DFT results

When Hf6GeBi2 [P-6, #174] is calculated with r²SCAN (remark: doubtful), the average volume per atom is 21.9 A^3/atom.

We ran LDA on Ag2Au [P-3m1, #164] and found that its average volume per atom is 16.2 A^3/atom.

We ran SevenNet-l3i5 (machine-learned potential) on Zr3N [R-3c, #167] and found that its average volume per atom is 18.5 A^3/atom.

We ran HISS on CaRhSiN [P4/nmm, #129] and found that its average volume per atom is 15.5 A^3/atom.

We ran HSE06 on BaSr3In4As2P2 [I4mm, #107] (superlattice period 1 + 1) and found that its average volume per atom is 31.2 A^3/atom.

We ran PET-OMat-S (machine-learned potential) on Ta4Mn3Fe [Pmmm, #47] and found that its average volume per atom is 14.3 A^3/atom.

We ran SCAN+rVV10 on Ir4GaSn2Pb [P-6m2, #187] (superlattice period 2 + 2) and found that its average volume per atom is 18.6 A^3/atom.

We ran PET-OMat-S (machine-learned potential) on AuB2 [P6/mmm, #191] and found that its average volume per atom is 10.9 A^3/atom. In experiments on it, the volume is 10.02 Å³/atom (diffraction).